| formula | symmetry | theory | computed electronic band gap [eV] | lab value |
|---|---|---|---|---|
| ZnGeO3 (zinc metagermanate) | R-3c | HSE06 | 3.83 | - |
| Li8ZrO6 | R-3 | HSE06 | 6.72 | - |
| ordered CsBr2.25Cl0.75 | Pmn2_1 | HSE06 | 3.41 | - |
| Li6BaPd | Immm | r2SCAN | 0.00 | - |
| Ba5Zr2O9 | P2/c | HSE06 | 4.53 | - |
| chalcopyrite copper iron sulfide | - | HSE06 | 1.58 | band gap = 0.53 eV |
| Li2UF6 | P31m | HSE06 | 3.55 | - |
| LiFe3NiP12 | R-3 | r2SCAN | 0.00 | - |
| Mg2PbP2 | P-3m1 | HSE06 | 0.90 | - |
| HgZnF3 | P-31m | r2SCAN | 2.53 | - |
| Zr2NiN | Cmcm | r2SCAN | 0.00 | - |
| La5Mg | Cmmm | r2SCAN | 0.00 | - |
| Li2ZnSe2 | P2/m | HSE06 | 2.86 | - |
| Hg2Sn3S8 | R-3m | r2SCAN+rVV10 | 1.01 | - |
| KCl3 | C2/m | DD-r2SCANH | 4.17 | - |
| OsGa3 | P4_2/mnm | r2SCAN | 0.88 | - |
| LaAcPt2Si2 | P-6m2 | PBEsol | 0.00 | - |
| KCN2H | Cm | HSE06 | 4.99 | - |
| Li2Th(CN2)3 | P6_3/mcm | HSE06 | 4.41 | - |
| Ac4PtTl12 | Im-3m | r2SCAN | 0.00 | - |
| Be2VN3 | Pna21 | r2SCAN | 2.21 | - |
| AgSbI4 | Imma | HSE06 | 1.74 | - |
| GaVO4 (gallium vanadate) | Cmcm | HSE06 | 4.76 | - |
| LuTaN2 | P6_3/mmc | HSE06 | 0.19 | - |